[DFT-LDA] ScVZn2 (P4/mmm), +1.2% shear strain between [100] and [001]: mean density of states in a window of roughly ±0.2 eV centred on EF = 1.011 states/eV per atom, mean Fermi speed = 1.919 10⁵ m/s, spin polarization ratio near the Fermi energy = -1.62 %, maximum local spin moment = 1.137 μB
[r2SCAN+rVV10] SnSi2Ge3 (Cc), -1.5% isotropic strain within the (001) plane: hole eff. mass (directional harmonic avg.) = 0.134 m0
[DFT (PBEsol)] Nb4KO5F (P4/mmm): formation energy from the elements = -2.44 eV/atom
[HSE06@PBE] PbMgS2 (Pmmn): computed energy band gap = 1.67 eV
[DFT (PBE)] Ti2HfO6 (C2): computed energy band gap = 3.71 eV
[HSE06@PBE] ZrHfBa2O6 (P4/mmm), uniaxial strain ∥ [100]: +4.5%, transverse dimensions constant: computed direct band gap = 4.942 eV
[DFT (PBEsol)] cesium iodide (CsI) (Fm-3m), +3% biaxial (001) strain at constant perpendicular cell length: computed energy band gap = 3.77 eV [measured: unstrained CsI (Pm-3m): band gap 6.0 eV]
[SevenNet-0 (machine-learned potential)] VGeSi (I4mm): elastic tensor component C44 = 67.77 GPa
[DFT-LDA] MgSn3O4 (P4mm): hole eff. mass (directional harmonic avg.) = 1.166 m0
[DFT (PBE)] PbSn3Si (R3m): average volume per atom = 34.4 Å3/atom
[SCAN] Pt (Fm-3m): compression modulus = 295 GPa [measured: bulk modulus 278.3 GPa (300 K)]
[MACE-MPA-0 (machine-learned potential)] SnSiO4 (Pc), +2% biaxial (001) strain at constant perpendicular cell length: ΔE vs. the undeformed cell = 3.336 meV per atom, mean in-plane stress (negative in compression) = 1.540 GPa
[MACE-MPA-0 (machine-learned potential)] scandium tantalate (ScTaO4) (I-4m2): elastic tensor component C44 = 40.75 GPa, Poisson's ratio from the Hill-averaged bulk and shear moduli = 0.349, longitudinal sound velocity vl (polycrystalline) = 6.347 km s⁻¹, transverse wave speed cT in a polycrystalline solid = 3.058 km s⁻¹, elastic Debye temperature θD = 429.7 K
[DFT (PBE)] TiNb4C2N3 (P-6m2): total magnetic moment per atom = 0.03 μ_B/atom
[r2SCAN+rVV10] TiSnPb2O6 (Amm2): electron effective mass = 0.47 m0
[PET-OMat-S (machine-learned potential)] costibite cobalt antimony sulfide, at 2.5 GPa: average volume per atom = 16.8 Å3/atom [measured: CoSbS (Pmn21) at ambient pressure: volume 17.15 Å³/atom (diffraction)]